Simulation summary

Ni$_{3}$C (nickel carbide) (P6$_{3}$22) by r²SCAN => compression modulus 233 GPa
Cu$_{2}$Si$_{2}$U (P4/nmm), +2% biaxial strain in the (100) plane by r²SCAN => mean density of states in a window of roughly ±0.2 eV centred on E$_{F}$ 0.689 states/eV per atom, electron spin polarization in an energy window around E$_{F}$ 54.67 %, maximum spin magnetic moment on a single atom 2.349 Bohr magnetons [measured: unstrained Cu2Si2U (I4/mmm): ordered moment = 2 μB (for U, neutron powder diffraction)]